DFT results

formula & space group & case & expt. & theory & remark & result \\
\hline
CaTeF6 & C2/m & - & - & DFT-r2SCAN & - & formation energy per atom -2.91 eV atom⁻¹ \\
PtGe$_{4}$ & P3$_{1}$21, #152 & - & - & DFT-PBEsol & - & lowest optical phonon frequency at Γ (imaginary shown as negative) 66.34 1/cm \\
CaMnIrGe2 & I-4m2 & - & - & DFT-r2SCAN & - & mean atomic volume 17.8 Å³/atom \\
In$_{3}$AlN$_{3}$Sb & P3m1, #156 & - & - & SCAN+rVV10 & - & density of electronic states g(E) within roughly 0.2 eV on either side of the Fermi level 0.195 states/eV per atom \\
Sc2SSe2 & R3m & - & - & vdW-DF2 & - & lowest optical phonon frequency at Γ (imaginary shown as negative) 62.45 1/cm \\
Ti$_{6}$AlSnC$_{2}$ & Fm$\bar{3}$m, #225 & - & - & WC & - & density of electronic states g(E) within roughly 0.2 eV on either side of the Fermi level 0.726 states/eV per atom \\
CaZnPH & P6$_{3}$mc, #186 & - & - & DFT-HSE06 & doubtful: it includes the strain energy of another functional's geometry & formation energy per atom -0.76 eV atom⁻¹ \\
Sc$_{2}$Ni$_{4}$AlSi$_{3}$ & P$\bar{4}$m2, #115 & +3.38% shear strain between [110] and [001] & - & DFT-PBEsol & - & density of electronic states g(E) within roughly 0.2 eV on either side of the Fermi level 0.572 states/eV per atom; strain energy E$_{s}$ 3.327 meV/atom; τ$_{shear}$ 2.269 GPa \\
pyrochlore Lu$_{2}$V$_{2}$O$_{7}$ & Fd$\bar{3}$m, #227 & at 6 GPa & Lu2V2O7 (Fd-3m): net moment = 0.176 μB/atom (at 5 K, by magnetisation measurements, on a polycrystal) & DFT-HSE06 & - & magnetic moment per atom 0.18 Bohr magnetons per atom \\
ScNbCoSi2 & C2/m & - & - & PET-OMat-S (machine-learned potential) & - & G$_{H}$ 93.62 GPa; VRH Young's modulus 234.6 GPa; ν$_{H}$ 0.253; longitudinal wave speed c$_{L}$ in a polycrystal 7.112 km/s; polycrystalline shear wave velocity 4.091 km/s; Θ$_{D}$ (elastic) 548.2 K \\
Ru$_{4}$Pt & Immm, #71 & on the lattice of Ru4Ni & - & vdW-DF-cx & - & density of electronic states g(E) within roughly 0.2 eV on either side of the Fermi level 0.817 states/eV per atom \\
Ir$_{2}$Pt$_{5}$Ge$_{3}$Si$_{5}$ & R3m, #160 & - & - & PET-OMat-S (machine-learned potential) & without LO-TO splitting & highest Γ-point phonon frequency 348 1/cm \\
La3 N2 Pb1 & I4/mmm, tetragonal & on the lattice of La3SnN2 & - & M06-SX & - & calculated energy gap 0.00 eV \\
CrGaF$_{6}$ & R$\bar{3}$, #148 & - & - & MACE-MPA-0 (machine-learned potential) & - & C$_{44}$ 64.73 GPa; ν$_{H}$ 0.056; longitudinal wave speed c$_{L}$ in a polycrystal 5.113 km/s; polycrystalline shear wave velocity 3.507 km/s; Θ$_{D}$ (elastic) 484.2 K \\
Ta$_{6}$W$_{5}$Ru & Immm, #71 & - & - & PET-OMat-S (machine-learned potential) & without LO-TO splitting & highest Γ-point phonon frequency 198 1/cm \\
SnCd2HgS4 & I-42m & - & - & DFT-HSE06 & - & calculated energy gap 1.89 eV \\